Calculated properties

We ran GGA-PBEsol on ditantalum silicide [#140] (+3% (001) biaxial strain, out-of-plane dimension fixed) and found that its lowest optical phonon at the zone centre (negative if imaginary) is 101.3 cm⁻¹.
Experiment gives unstrained Si3N4 (P63/m) an electronic permittivity of 4. Experiment gives unstrained Si3N4 (β, P63/m) a refractive index of 2.05 (at 589 nm, in the basal plane). We ran r²SCAN on beta-silicon nitride (-0.75% [11-20] uniaxial strain) and found that its lowest optical phonon at the zone centre (negative if imaginary) is 182.3 cm⁻¹, its mean electronic relative permittivity is 4.001 and its long-wavelength refractive index (mean over directions) is 2.000.
When Tl2HSBr [P21/m] (-1% uniaxial strain along [100]) is calculated with r²SCAN, the lowest optical phonon at the zone centre (negative if imaginary) is 23.43 cm⁻¹, the mean electronic relative permittivity is 5.662 and the long-wavelength refractive index (mean over directions) is 2.379.
We ran PET-OMat-S+D3(BJ) (machine-learned potential) on Al2S2IBr [#8] (strained +1.2% in shear between [010] and [100]) and found that its lowest optical phonon at the zone centre (negative if imaginary) is 37.08 cm⁻¹.
When HgAt2 [#137] is calculated with rVV10, the lowest optical phonon at the zone centre (negative if imaginary) is 10.92 cm⁻¹.
When In3AlP2As2 [R3m] is calculated with r²SCAN, the lowest optical phonon at the zone centre (negative if imaginary) is 40.76 cm⁻¹, the mean lattice thermal conductivity at 300 K is 22.59 W/(m K), the lattice thermal conductivity across the c axis at 300 K is 25.91 W/(m K) and the mean lattice thermal conductivity at 300 K with a single isotope of each element is 22.65 W/(m K).
We ran PET-OMAD-S (machine-learned potential) on ScRh3B2 [P6/mmm] (+3% shear strain between [0001] and [1-100]) and found that its lowest optical phonon at the zone centre (negative if imaginary) is 36.42 cm⁻¹.
When AuAlS2 [#49] is calculated with rev-vdW-DF2, the lowest optical phonon at the zone centre (negative if imaginary) is 39.73 cm⁻¹.
We ran HSE12s on TiCu3 [#225] and found that its lowest optical phonon at the zone centre (negative if imaginary) is 145.2 cm⁻¹.
We ran MACE-MPA-0 (machine-learned potential) on Fe3PbSi2 [P-6m2] and found that its lowest optical phonon at the zone centre (negative if imaginary) is 105.2 cm⁻¹.
We ran r²SCAN on HgPb3S3Se [#47] and found that its lowest optical phonon at the zone centre (negative if imaginary) is -44.46 cm⁻¹.
We ran HSE on CaYPt2 [P4/mmm] (-1.5% uniaxial strain along [001]) and found that its lowest optical phonon at the zone centre (negative if imaginary) is 71.12 cm⁻¹.
When CoPtF6 [#148] (+1.6% (10-10) biaxial strain, out-of-plane dimension fixed) is calculated with HSE, the lowest optical phonon at the zone centre (negative if imaginary) is 112.6 cm⁻¹.
We ran HSE on MgAu5As [P4/mmm] (on the lattice of MgPt5As) and found that its lowest optical phonon at the zone centre (negative if imaginary) is 71.01 cm⁻¹.
When CsRbAuSb [P21/m] is calculated with GGA-PBEsol, the lowest optical phonon at the zone centre (negative if imaginary) is 29.04 cm⁻¹.
When SnGe2Si2 [#160] is calculated with r²SCAN, the lowest optical phonon at the zone centre (negative if imaginary) is 46.44 cm⁻¹.
When PbSiGe2 [#12] (uniaxial strain ∥ [010]: +3%, transverse dimensions constant) is calculated with GGA-PBEsol, the lowest optical phonon at the zone centre (negative if imaginary) is 31.26 cm⁻¹.
When LaTa2Ir2 [#139] is calculated with GGA-PBEsol, the lowest optical phonon at the zone centre (negative if imaginary) is 99.22 cm⁻¹, the resistivity from phonons at 300 K (in the basal plane) is 13.41 μΩ cm, the resistivity from phonons at 300 K (along c) is 25.85 μΩ cm, the electron-phonon coupling constant λ is 0.300 and the electrons' mean free path at 300 K is 8.475 nm.
We ran HSE on MgCdHg2Se4 [#121] (-1.6% [100] uniaxial strain) and found that its lowest optical phonon at the zone centre (negative if imaginary) is 26.37 cm⁻¹.
When Mn3Pt2 [#123] (uniaxial strain ∥ [100]: +2%, transverse dimensions constant) is calculated with r²SCAN (remark: not the ground state; doubtful), the lowest optical phonon at the zone centre (negative if imaginary) is 55.20 cm⁻¹.
We ran GGA-PBEsol on InTe [Fm-3m] (+4.5% shear strain between [001] and [110]) and found that its lowest optical phonon at the zone centre (negative if imaginary) is 87.94 cm⁻¹.
We ran r²SCAN on strontium peroxide [#15] (ε_biax = -0.75% in the (001) plane) and found that its lowest optical phonon at the zone centre (negative if imaginary) is 107.6 cm⁻¹, its mean lattice thermal conductivity at 300 K is 4.124 W/(m K) and its mean lattice thermal conductivity at 300 K with a single isotope of each element is 4.130 W/(m K).
When CaMnRhP2 [#119] (+0.5% [100] uniaxial strain) is calculated with GGA-PBEsol, the lowest optical phonon at the zone centre (negative if imaginary) is 180.9 cm⁻¹.
When CGeSi4 [#156] is calculated with HSE, the lowest optical phonon at the zone centre (negative if imaginary) is 71.32 cm⁻¹.